LDA gives orthorhombic Ge1 Nb1 Si1 Zr1 [Pmm2] (at 6 GPa) an electronic DOS in a window of about ±0.2 eV centered on the Fermi energy of 0.465 states/eV per atom.
r2SCAN gives fcc nickel an electronic DOS in a window of about ±0.2 eV centered on the Fermi energy of 1.272 states/eV per atom, an average Fermi velocity of 3.452 10⁵ m/s, a spin polarization near the Fermi level of -77.54 % and a maximum spin magnetic moment on a single atom of 0.747 μB. Experiment gives it an ordered moment of 0.62 μB (for Ni, neutron scattering).
LDA predicts that cubic Ge1 Ti1 [Fm-3m] has an electronic DOS in a window of about ±0.2 eV centered on the Fermi energy of 0.310 states/eV per atom, an average Fermi velocity of 3.645 10⁵ m/s, a Hill-averaged shear modulus GH of 34.07 GPa, a Hill-averaged Young's modulus of 93.96 GPa, a C11 of 299.9 GPa and a C12 of 43.93 GPa.
r2SCAN gives trigonal Co3 Cu3 Ni4 [P3m1] (-2% (0001) biaxial strain) an electronic DOS in a window of about ±0.2 eV centered on the Fermi energy of 0.716 states/eV per atom, a spin polarization near the Fermi level of -58.30 %, a maximum spin magnetic moment on a single atom of 2.009 μB, a strain energy per atom of 13.27 meV/atom and a mean biaxial stress (tension positive) of -10.34 GPa.
PBE gives orthorhombic As1 Ga1 Sc2 Ta2 [F222] (-1.6% (010) biaxial strain) (remark: doubtful) an electronic DOS in a window of about ±0.2 eV centered on the Fermi energy of 0.372 states/eV per atom.
PBEsol gives Zn3P2 [Pn-3m] an electronic DOS in a window of about ±0.2 eV centered on the Fermi energy of 0.124 states/eV per atom.
PBE gives orthorhombic Ge1 Ni1 Pd5 Si2 [Amm2] an electronic DOS in a window of about ±0.2 eV centered on the Fermi energy of 0.225 states/eV per atom.
PBE gives L10 NiCu (remark: doubtful) an electronic DOS in a window of about ±0.2 eV centered on the Fermi energy of 1.209 states/eV per atom.
PW91 predicts that CaAl2 [Fd-3m] (on the lattice of CaIr2) has an electronic DOS in a window of about ±0.2 eV centered on the Fermi energy of 0.446 states/eV per atom.
LDA predicts that tetragonal Hf1 Nb1 O4 [P-4m2] (remark: doubtful: the average over energy may be far from the value at the Fermi level itself, and can even change the other way) has an electronic DOS in a window of about ±0.2 eV centered on the Fermi energy of 0.655 states/eV per atom.
PBEsol predicts that trigonal Al1 C1 Ga1 O1 [P3m1] (remark: doubtful: the average over energy may be far from the value at the Fermi level itself, and can even change the other way) has an electronic DOS in a window of about ±0.2 eV centered on the Fermi energy of 0.128 states/eV per atom.
PBE predicts that trigonal Al1 In2 Pb1 Sr2 [P3m1] has an electronic DOS in a window of about ±0.2 eV centered on the Fermi energy of 0.545 states/eV per atom.
r2SCAN gives monoclinic Ag4 Cu1 Ni1 Sn2 [Pm] an electronic DOS in a window of about ±0.2 eV centered on the Fermi energy of 0.378 states/eV per atom.
rSCAN gives hexagonal N5 Ta2 W3 [P-6m2] (cell parameters taken from V2W3N5) an electronic DOS in a window of about ±0.2 eV centered on the Fermi energy of 0.300 states/eV per atom.
PBE gives orthorhombic Cu1 Fe2 Ni2 Pt3 [Pmmm] (remark: not the ground state) an electronic DOS in a window of about ±0.2 eV centered on the Fermi energy of 0.846 states/eV per atom, a spin polarization near the Fermi level of -54.91 % and a maximum spin magnetic moment on a single atom of 3.077 μB.
PBE gives cubic PdSi (palladium monosilicide) [P2_13] (cell parameters taken from NiSi) an electronic DOS in a window of about ±0.2 eV centered on the Fermi energy of 0.303 states/eV per atom.
PBE predicts that CoNiAl2 [Cmmm] has an electronic DOS in a window of about ±0.2 eV centered on the Fermi energy of 0.663 states/eV per atom.
LDA gives monoclinic Hf1 Pt1 Se2 Te2 [P2/m] an electronic DOS in a window of about ±0.2 eV centered on the Fermi energy of 0.272 states/eV per atom.
PBE+D3 predicts that cubic In2S (diindium sulfide) [Pn-3m] (remark: doubtful) has an electronic DOS in a window of about ±0.2 eV centered on the Fermi energy of 0.970 states/eV per atom.
PBEsol gives orthorhombic N2 Ta1 V1 [Pmm2] (remark: doubtful) an electronic DOS in a window of about ±0.2 eV centered on the Fermi energy of 0.097 states/eV per atom.
PBE predicts that Fe7Co [Im-3m] has an electronic DOS in a window of about ±0.2 eV centered on the Fermi energy of 0.862 states/eV per atom, a spin polarization near the Fermi level of 33.66 % and a maximum spin magnetic moment on a single atom of 2.290 μB.
WC predicts that orthorhombic As1 Co1 P1 Pd1 [Pmm2] has an electronic DOS in a window of about ±0.2 eV centered on the Fermi energy of 0.560 states/eV per atom.
WC gives orthorhombic Ag1 Cu1 In1 Pt1 [Pmmm] (cell parameters taken from PtAgCuAl) an electronic DOS in a window of about ±0.2 eV centered on the Fermi energy of 0.351 states/eV per atom and an average Fermi velocity of 7.692 10⁵ m/s.
LDA gives CaAuBi [F-43m] an electronic DOS in a window of about ±0.2 eV centered on the Fermi energy of 0.126 states/eV per atom.
PBEsol predicts that ZrMoC2 [P4/mmm] (+1.5% biaxial strain in the (001) plane, other dimensions held) has an electronic DOS in a window of about ±0.2 eV centered on the Fermi energy of 0.435 states/eV per atom, an average Fermi velocity of 6.178 10⁵ m/s and a mean biaxial stress (tension positive) of 10.21 GPa.
PBEsol gives hexagonal As2 C1 Ca3 Hf1 [P-6m2] (remark: doubtful) an electronic DOS in a window of about ±0.2 eV centered on the Fermi energy of 0.344 states/eV per atom.
PBE gives Cr2Fe2C [P4/mmm] (+2% uniaxial strain along [001]) (remark: doubtful: the average over energy may be far from the value at the Fermi level itself, and can even change the other way) an electronic DOS in a window of about ±0.2 eV centered on the Fermi energy of 0.902 states/eV per atom.
revPBE predicts that orthorhombic ordered Ta0.5Nb0.5P [Pmc2_1] has an electronic DOS in a window of about ±0.2 eV centered on the Fermi energy of 0.418 states/eV per atom.
rev-vdW-DF2 gives tetragonal Mg1 N2 [I4/mmm] an electronic DOS in a window of about ±0.2 eV centered on the Fermi energy of 0.547 states/eV per atom and an average Fermi velocity of 3.913 10⁵ m/s.
PBEsol predicts that tetragonal K1 Ni2 Se2 [I4/mmm] has an electronic DOS in a window of about ±0.2 eV centered on the Fermi energy of 1.064 states/eV per atom.
WC gives WC-type vanadium(IV) carbide (-1% (0001) biaxial strain) an electronic DOS in a window of about ±0.2 eV centered on the Fermi energy of 0.761 states/eV per atom, an average Fermi velocity of 2.762 10⁵ m/s, a spin polarization near the Fermi level of -15.27 %, a maximum spin magnetic moment on a single atom of 0.566 μB, a strain energy per atom of 3.331 meV/atom and a mean biaxial stress (tension positive) of -5.685 GPa.
PBEsol predicts that orthorhombic Ag3 In2 Zr3 [Pmm2] has an electronic DOS in a window of about ±0.2 eV centered on the Fermi energy of 0.814 states/eV per atom.